Simulation summary

the Rh-Pd compound RhPd (I41/amd, No. 141) was studied in GGA-PBEsol, where its volume equals 14.0 Å³ per atom.
Within r²SCAN, tetragonal CrB (at 15 GPa) is found to have a volume of 7.9 Å³ per atom. When CrB (Cmcm) at ambient pressure is measured, the volume is 8.55 Å³/atom (diffraction).
Within GGA-PBEsol, MnCoSn2 (P6/mmm) (spins 120° order) (remark: doubtful) is found to have a relative total energy (ferromagnetic start = 0) of 90.61 meV per Mn atom.
infinite-layer SrNiO2 was studied in PET-OMat-S (machine-learned potential), where its shear modulus (VRH average) equals 60.15 GPa, its Hill-averaged Young's modulus equals 149.2 GPa, its C11 equals 188.2 GPa, its C12 equals 94.32 GPa, its C13 equals 32.53 GPa and its C33 equals 176.2 GPa.
the Ti-Nb-Mn compound Ti2NbMn3 (P4/mmm, No. 123) (-2.25% strain applied along the [001] axis) was studied in LDA, where its volume equals 12.6 Å³ per atom.
Within PBE0, In2VF6 (C2/m) (spins alternating (110) planes) is found to have a maximum site-projected spin moment of 1.017 Bohr magnetons.
Within WC, the Ti-Al compound Ti5Al (Cmmm, No. 65) (biaxial ε_∥ = +1.6%, (001) plane) (remark: doubtful: the average over energy may be far from the value at the Fermi level itself, and can even change the other way) is found to have a mean density of states in a window of roughly ±0.2 eV centred on E_F of 1.326 states/eV per atom.
silver gold lead oxide (AgAuPbO2) (C2/c, No. 15) was studied in SCAN+rVV10, where its hole effective mass (harmonic mean over directions) equals 0.479 mₑ.
Within r2SCAN+D3(BJ), tantalum cobalt telluride (TaCoTe2) (P21/c, No. 14) (at 1.5 GPa) is found to have a volume of 21.5 Å³ per atom. When TaCoTe2 (P21/c) at ambient pressure is measured, the volume is 22.21 Å³/atom (298 K, diffraction).
C18H4F4N4O4 (P-1, No. 2) was studied in r2SCAN+D4, where its volume equals 11.0 Å³ per atom.
Within evGW0@r2SCAN, Pb4CdS3Se2 (I4/mmm, No. 139) (ε = +2.4% along [001], all other strain components zero) is found to have a calculated smallest direct gap of 1.187 eV.
Within rev-vdW-DF2, In2HfBr5I (I4mm, No. 107) is found to have an E_onset (α = 10 μm⁻¹) of 2.791 eV, an optical reflectivity at a wavelength of 589 nm of 21.09 %, a refractive index at 589 nm of 2.698, a k at 589 nm of 0.000, a refractive index at 193 nm of 1.476 and a k at 193 nm of 1.271.